DFT results

| formula | space group | case | theory | computed energy band gap [eV] | lab value |
|---|---|---|---|---|---|
| C14 Mn₂Zr | P6₃/mmc | uniaxial ε_[11-20] = +1.5%, ε⊥ = 0 | DFT-PBEsol | 0.0 | - |
| CO₂ | P6₃22 | - | HSE06@PBE | 7.9 | - |
| spinel Sn3N4 | Fd-3m | - | RPBE | 0.5 | band gap 1.6 eV (powder, soft X-ray absorption and emission spectroscopy) |
| PdMnTe₂ | P-3m1 | - | DFT-PBEsol | 0.0 | - |